Calculated properties

Compound; Symmetry; System; Method; Remark; Result; observed
triclinic GaAlSTeSe; P1; -0.5% equibiaxial strain in (100); r²SCAN; -; "longest center-to-vertex distance in the Ga coordination polyhedron 2.654 Å; out-of-plane strain ε⊥ for the (100) orientation 0.177 %"; -
monoclinic Tl₃CdBi; P2₁/m; -; BEEF-vdW; -; cell volume per atom 32 Å³ per atom; -
Sn2S3Se; C2/m; -; r²SCAN+D3(BJ); -; "minimum first-shell distance around Sn 2.547 Å; longest center-to-vertex distance in the Sn coordination polyhedron 2.685 Å"; -
rhombohedral HgWF₆; R3̄; -; HSE06; -; "optical absorption threshold at 10 per micron 1.945 eV; optical reflectivity at a wavelength of 589 nm 18.26 %; n(589 nm) 1.591; imaginary part of the refractive index at 589 nm 1.036; n(193 nm) 2.914; imaginary part of the refractive index at 193 nm 1.710"; -
scheelite LuNbO4; I41/a; -; GGA-PBEsol; -; calculated band gap 3.7 eV; -
Fe2PtNi3; P4/mmm; -2.4% biaxial strain in the (001) plane; TM; -; magnetization M 1.2 μB/atom; -
tetragonal LaMnAl₆; P4/mmm; -; r²SCAN; -; wavenumber of the lowest-lying optical phonon at the Brillouin zone centre (negative if imaginary) 81.74 cm^-1; -
FeB4; Pnnm; -; r²SCAN; -; cell volume per atom 7 Å³ per atom; volume = 7.28 Å³/atom (diffraction)
orthorhombic Cu₂HgGeS₂Te₂; Fmm2; -; PET-OMAD-S (machine-learned potential); -; "Voigt–Reuss–Hill shear modulus 18.36 GPa; Young's modulus (Voigt–Reuss–Hill average) 49.93 GPa; polycrystalline Poisson's ratio ν (Hill average) 0.360; speed of sound (longitudinal, polycrystalline) 3.636 km s⁻¹; speed of sound (shear waves, polycrystal) 1.702 km s⁻¹; Debye characteristic temperature from elastic data 199.0 K"; -
tetragonal NbPt₅Cu₂; I4/mmm; -; PET-OMAD-S (machine-learned potential); -; heat of formation -0.4 eV atom⁻¹; -
tetragonal ordered AlAs₀.₈Sb₀.₂; I4̄; +2.25% axial strain along [001] at fixed cross-section; r²SCAN; -; average electron effective mass 0.33 m0; -
orthorhombic Ti₃PtB₄; Pmmm; using the V₃PtB₄ cell parameters; r²SCAN; -; density of electronic states g(E) within roughly 0.2 eV on either side of the Fermi level 0.337 states/eV per atom; -
tetragonal YPt₂P₂; P4/nmm; -; rMS-RPBEl; -; density of electronic states g(E) within roughly 0.2 eV on either side of the Fermi level 0.225 states/eV per atom; -
hexagonal FeS; P6̄m2; under 12 GPa; r²SCAN; not the ground state; magnetization M 1.7 μB/atom; -
monoclinic NiB₂O₄; C2/c; 90° spin-spiral state; GGA-PBEsol; -; average nearest-neighbor distance 1.546 Å; -
orthorhombic Hf₂Ga₃; Cmcm; [010] axis strained uniaxially by +1.5%; GGA-PBEsol; -; "density of electronic states g(E) within roughly 0.2 eV on either side of the Fermi level 0.332 states/eV per atom; axial stress under uniaxial loading (tensile positive) 2.611 GPa"; -